According to hybrid DFT (HSE06), Rb2CuVCl6 in P-3m1 has a maximum local spin moment of 1.906 Bohr magnetons.
Experimentally, La2CoPtO6 (monoclinic double perovskite, P21/c) has an ordered moment of 2.8 μB (for Co, 12 K, neutron powder diffraction). According to DFT (PBEsol), monoclinic La₂CoPtO₆ in P2₁/c (ferromagnetic) has a maximum local spin moment of 2.382 Bohr magnetons.